Hg2Te2O7 (C2/c): theory against experiment

### Volume
| source | value | notes |
|---|---|---|
| DFT (r2SCAN) | 13.68 Å³/atom | calculated |
| experiment | 13.35 Å³/atom | diffraction |